Simulation summary

NbAs (space group P6₃/mmc, hexagonal) was studied in DFT-PBE, where its volume per atom equals 18.2 Å³/atom. Experiment gives NbAs (I41md) a volume of 17.39 Å³/atom (diffraction).
Within DFT-PBE, Al (space group Fm3̄m, cubic) (-2% [001] uniaxial strain) is found to have a volume per atom of 16.3 Å³/atom. In the lab, unstrained Al (Fm-3m) shows a volume of 16.60 Å³/atom (diffraction).
Within optB86b-vdW, rock-salt HfN (space group Fm-3m) (+3% uniaxial strain along [001]) is found to have a volume per atom of 11.8 Å³/atom. In experiments on unstrained HfN (Fm-3m), the volume is 11.53 Å³/atom (diffraction).
NbRu2Al (space group P4/mmm) was studied in DFT-PBEsol, where its volume per atom equals 14.4 Å³/atom. When NbRu2Al (Fm-3m) is measured, the volume is 14.43 Å³/atom (diffraction).
Within optB88-vdW, GaYN₂ (space group P4̄m2, tetragonal) (under 7.5 GPa) is found to have a volume per atom of 14.3 Å³/atom.
NaAlGe (space group P4/nmm) was studied in DFT (r2SCAN), where its volume per atom equals 21.1 Å³/atom. In the lab, it shows a volume of 21.46 Å³/atom (diffraction).
Within PET-OMat-S (machine-learned potential), fluorite-type SrBr₂ is found to have a volume per atom of 34.6 Å³/atom. Experimentally, SrBr2 (P4/n) has a volume of 32.22 Å³/atom (diffraction).
CrB-type NbB (space group Cmcm) was studied in DFT (r2SCAN), where its volume per atom equals 11.4 Å³/atom. In experiments on NbB (Cmcm), the volume is 11.39 Å³/atom (diffraction).
Within AM05, WV (space group Pm3̄m, cubic) is found to have a volume per atom of 14.2 Å³/atom.
hexagonal diamond Si (space group P63/mmc) (at 2 GPa) was studied in Tersoff (force field), where its volume per atom equals 19.6 Å³/atom. Measurements on Si (Fd-3m) at ambient pressure find a volume of 20.02 Å³/atom (298 K, diffraction).
SnCu₂Pd (space group P6̄m2, hexagonal) was studied in DFT-PBEsol, where its volume per atom equals 16.4 Å³/atom.
Within GFN1-xTB (tight binding), cubic BAs (space group F4̄3m, cubic) (+3% [111] uniaxial strain) is found to have a volume per atom of 13.4 Å³/atom. Experiment gives unstrained BAs (F-43m) a volume of 13.63 Å³/atom (diffraction).
AuPt (space group P4/mmm, tetragonal) was studied in PET-OMAD-S (machine-learned potential), where its volume per atom equals 15.9 Å³/atom.
Na₄I₃Cl (space group Pm3̄m, cubic) was studied in DFT-PBE, where its volume per atom equals 32.1 Å³/atom.
Within DFT (r2SCAN), cubic Laves phase Mo₂Zr is found to have a volume per atom of 18.2 Å³/atom. Experiment gives Mo2Zr (Fd-3m) a volume of 17.92 Å³/atom (diffraction).
AlMoWCu (space group F4̄3m, cubic) was studied in EAM (force field), where its volume per atom equals 15.7 Å³/atom.
TaW₃ (space group P4₂/mmc, tetragonal) was studied in DFT-PBEsol, where its volume per atom equals 16.4 Å³/atom.
Within DFT-PBEsol, B20 TcSi is found to have a volume per atom of 13.2 Å³/atom.
Within PET-MAD-S 1.6 (machine-learned potential), layered alpha-AlLiO₂ (under 4.5 GPa) is found to have a volume per atom of 7.7 Å³/atom. Experimentally, AlLiO2 (P41212) at ambient pressure has a volume of 10.52 Å³/atom (diffraction).
Ru₂NbTaSb₂ (space group P4̄m2, tetragonal) was studied in DFT-PBEsol, where its volume per atom equals 19.1 Å³/atom.
B2 RuV was studied in DFT-PBE, where its volume per atom equals 13.6 Å³/atom. Measurements on it find a volume of 13.37 Å³/atom (diffraction).
Within BLYP, Hf₂CN (space group R3m, rhombohedral) is found to have a volume per atom of 15.8 Å³/atom.
Within DFT (r2SCAN), Al₅Co (space group P2/m, monoclinic) is found to have a volume per atom of 14.3 Å³/atom.
antifluorite Na2S (space group Fm-3m) (-3% biaxial strain in the (110) plane) was studied in DFT (LDA), where its volume per atom equals 21.0 Å³/atom. In the lab, unstrained Na2S (Fm-3m) shows a volume of 23.39 Å³/atom (diffraction).